Computed values

EAM (force field) gives C15 ZrMo2 [Fd-3m] (-0.8% uniaxial strain along [110]) a V/N of 18.0 Å³/atom. As measured, unstrained ZrMo2 (Fd-3m) has a volume of 18.20 Å³/atom (diffraction).

PBE+D3(BJ) predicts that ordered MoSe0.75S1.25 [#8] has a V/N of 18.2 Å³/atom.

revTPSS predicts that RuCoAl2 [#99] has a V/N of 12.3 Å³/atom.

LDA predicts that YGaO3 [R32] has a V/N of 11.7 Å³/atom.

PET-MAD-S 1.6 (machine-learned potential) predicts that InB3Sb4 [#215] has a V/N of 21.9 Å³/atom.

PBE predicts that TiAlCo4 [#216] has a V/N of 12.1 Å³/atom.

PBE gives Cs2HfWCl6 [#164] a V/N of 29.1 Å³/atom.

PET-OMat-S (machine-learned potential) gives Cs2InSbBr6 [#225] (under biaxial strain of -3% in the (111) plane) a V/N of 41.5 Å³/atom.